According to hybrid DFT (HSE06), Co₂Pd₆Ni (space group Fmmm, orthorhombic) (remark: doubtful: the cells may be in different spin or electronic states, so their differences needn't come from the stated change) has a maximum spin magnetic moment on a single atom of 2.419 μB.
According to HLE17, Sn substituting for Ga in NiGaAlO4 (space group Imma) (1 in 4) (remark: not the ground state) has a maximum spin magnetic moment on a single atom of 1.559 μB.
At the HISS level, Fe (space group Fm-3m) shows a maximum spin magnetic moment on a single atom of 2.999 μB. Experimentally, Fe (γ, Fm-3m) has an ordered moment of 0.7 μB (for Fe, neutron diffraction).
According to DFT (LDA), Ca₅MnP₄ (space group Cm, monoclinic) (remark: not the ground state) has a maximum spin magnetic moment on a single atom of 3.969 μB.
According to DFT (r2SCAN), CuGeF₆ (space group P-1, triclinic) has a maximum spin magnetic moment on a single atom of 0.819 μB.
At the hybrid DFT (HSE06) level, ruthenium replacing lithium (RuLi) in lithium oxide (space group Fm-3m, cubic) (1 in 32) (remark: doubtful: two programs disagree under PBEsol) shows a maximum spin magnetic moment on a single atom of 2.235 μB.
At the hybrid DFT (HSE06) level, Rb₂MnHgCl₆(10-10) surface (space group R-3, rhombohedral) (8.4 Å film) (remark: not the ground state) shows a maximum spin magnetic moment on a single atom of 4.533 μB.
According to hybrid DFT (HSE06), KPrS₂ (space group R-3m, rhombohedral) has a maximum spin magnetic moment on a single atom of 1.893 μB.
At the BEEF-vdW level, MnBi2GeS6 (space group R3) (remark: not the ground state; doubtful: the moment doesn't fit the electron count, so bands are partly filled on this k-mesh) shows a maximum spin magnetic moment on a single atom of 3.142 μB.
According to DFT (PBEsol), BaCuCrTe3 (space group P21/m) (remark: doubtful: the moment doesn't fit the electron count, so bands are partly filled on this k-mesh) has a maximum spin magnetic moment on a single atom of 3.052 μB.
According to HISS, a (001) film of CaIrO3 (about 10 Å thick, with Se for the outermost O) has a maximum spin magnetic moment on a single atom of 0.586 μB.
According to HISS, NiTeO₄ (space group Imma, orthorhombic) (remark: not the ground state) has a maximum spin magnetic moment on a single atom of 1.764 μB.
According to TASK, DyCuOSe (space group P4/nmm, tetragonal) (remark: not the ground state) has a maximum spin magnetic moment on a single atom of 4.751 μB.
According to hybrid DFT (HSE06), molybdenum replacing tantalum (MoTa) in Y₂TaNbO₈ (space group Cm, monoclinic) (1 in 4) (remark: doubtful) has a maximum spin magnetic moment on a single atom of 0.512 μB.
At the r²SCAN+SOC level, GdSnO (space group P4/nmm, tetragonal) shows a maximum spin magnetic moment on a single atom of 6.732 μB and a highest atom-resolved orbital moment mL in absolute value of 0.003 μB.
At the DFT (r2SCAN) level, tungsten replacing germanium (WGe) in stannite copper zinc germanium sulfide (1 in 4) (remark: doubtful: differences from other cells or methods may come from unequal k-meshes, smearings or other settings) shows a maximum spin magnetic moment on a single atom of 1.095 μB.
According to HLE17, NiV2O6 (space group Amm2) has a maximum spin magnetic moment on a single atom of 1.605 μB.
At the mTASK level, KUO₃ (space group Pm-3m, cubic) shows a maximum spin magnetic moment on a single atom of 1.153 μB. In the lab, KUO3 (Pm-3m) shows an ordered moment of 0.2 μB (for U, low-temperature neutron powder diffraction).
According to r²SCAN+D3(BJ), In15FeSe16 (space group P3m1) has a maximum spin magnetic moment on a single atom of 3.658 μB.
According to WC, Ba₂ZrMnO₆ (space group Fm-3m, cubic) (remark: not the ground state) has a maximum spin magnetic moment on a single atom of 2.511 μB.
At the DFT (r2SCAN) level, nitrogen replacing sulfur (NS) in Ba₃SSe₂ (space group P-3m1, trigonal) (1 in 4) (remark: doubtful) shows a maximum spin magnetic moment on a single atom of 0.587 μB.
According to hybrid DFT (HSE06), SrNiF4 (space group Cmc21) (remark: not the ground state) has a maximum spin magnetic moment on a single atom of 1.800 μB.
At the HISS level, In₂MnTeO₈(100) surface (space group Cmmm, orthorhombic) (9.9 Å film) shows a maximum spin magnetic moment on a single atom of 3.209 μB.
According to DFT (PBEsol), germanium replacing tantalum (GeTa) in Ba₂BiTaO₆ (space group R-3, rhombohedral) (1 in 4) has a maximum spin magnetic moment on a single atom of 0.048 μB.
At the vdW-DF-cx level, a neutral P vacancy in SrLaPSe (space group R3m) (28-atom cell) (remark: doubtful) shows a maximum spin magnetic moment on a single atom of 0.088 μB.
According to r²SCAN+rVV10, MgMnBi₂S₄Br₂(100) surface (space group C2/m, monoclinic) (12.5 Å film) (remark: not the ground state) has a maximum spin magnetic moment on a single atom of 4.452 μB.
According to HSE03, manganese ditelluride (space group P-3m1, trigonal) has a maximum spin magnetic moment on a single atom of 4.096 μB. In the lab, MnTe2 (cubic, Pa-3) shows an ordered moment of 5 μB (for Mn, 4.2 K).
According to PBEsol+SOC, Na₃SmBr₆(11-20) surface (space group R-3, rhombohedral) (3.7 Å film) has a maximum spin magnetic moment on a single atom of 5.099 μB and a highest atom-resolved orbital moment mL in absolute value of 2.082 μB.
According to DFT (r2SCAN), a free-standing 2D crystal of Fe₂Ga₂S₅ (space group P-3m1, trigonal) (1 layer) (remark: not the ground state) has a maximum spin magnetic moment on a single atom of 3.565 μB.
At the AM05 level, Te substituting for I in RaBiO2I (space group Cmcm) (1 in 8) (remark: doubtful: differences from other cells or methods may come from unequal k-meshes, smearings or other settings) shows a maximum spin magnetic moment on a single atom of 0.382 μB.
According to AM05, LiMnSb (space group P4/nmm, tetragonal) has a maximum spin magnetic moment on a single atom of 3.944 μB.
According to DFT (PBEsol), FeBi₂F₈ (space group C2/m, monoclinic) has a maximum spin magnetic moment on a single atom of 3.427 μB.